First-principles data

Q: What does DFT-r2SCAN give for Mn5 Nb5 Si6 (P31m) (at 6 gigapascals)?
A: The computed bandgap energy is 0.00 eV.

Experimentally, unstrained InSb (F-43m) has a band gap of 0.17 eV (298 K, direct).
Task: estimate the DFT-PBEsol result for β-tin-type InSb (I-4m2) (+1% biaxial strain in the (001) plane).
Answer: computed bandgap energy 0.00 eV

Task: estimate the r2SCAN+D3(BJ) result for Mg1 S5 Zn4 (R3m).
Answer: computed bandgap energy 2.69 eV

Q: What does RPBE give for Rb4Cl3Br (Pmmm)?
A: The computed bandgap energy is 5.21 eV.

Task: estimate the HSE06@PBE result for Al3 Ga3 In2 N8 (Pm) ((001) biaxial strain, ε = -2%).
Answer: computed bandgap energy 2.13 eV

Q: What does HSE06@PBE give for Ga2 In1 N3 (I-4m2) ((001) biaxial strain, ε = -2%)?
A: The computed bandgap energy is 1.82 eV.

Q: What does DFT-PBE give for Ag4PdAuSn2 (Pm) (on the lattice of Ag4PdNiSn2)?
A: The computed bandgap energy is 0.00 eV.

Task: estimate the TPSS result for Mg2Br3I (P-6m2).
Answer: computed bandgap energy 2.07 eV

Experiment gives unstrained ZnS (6H, P63mc) a band gap of 3.84 eV.
Task: estimate the HSE06@PBE result for 6H-ZnS (-3% [0001] uniaxial strain).
Answer: computed bandgap energy 3.14 eV

Q: What does PBE0@PBE give for Al1 B3 N4 (Pmm2)?
A: The computed bandgap energy is 4.65 eV.

Measurements on Si (Fd-3m) find a band gap of 1.12 eV (diamond cubic, 300 K, absorptance spectroscopy with Tauc analysis).
Q: What does GW (G0W0@PBE) give for diamond cubic Si?
A: The computed bandgap energy is 1.14 eV.

Task: estimate the DFT-r2SCAN result for Ba2 O6 Sn1 Ti1 (Pmm2) (same cell size and shape as Pb2TiSnO6).
Answer: computed bandgap energy 2.81 eV

Q: What does DFT-PBE give for Si4 Ti3 W1 (Pmmm)?
A: The computed bandgap energy is 0.00 eV.

Task: estimate the DFT-PBE result for Ba1 S2 Zr1 (R-3m) (+1.5% [1-100] uniaxial strain).
Answer: computed bandgap energy 0.00 eV

Task: estimate the DFT-HSE06 result for Cs3CoBr5 (I4/mcm).
Answer: computed bandgap energy 4.13 eV

Q: What does DFT-PBEsol give for C8 Hf6 Nb1 Ta1 (C2/m)?
A: The computed bandgap energy is 0.00 eV.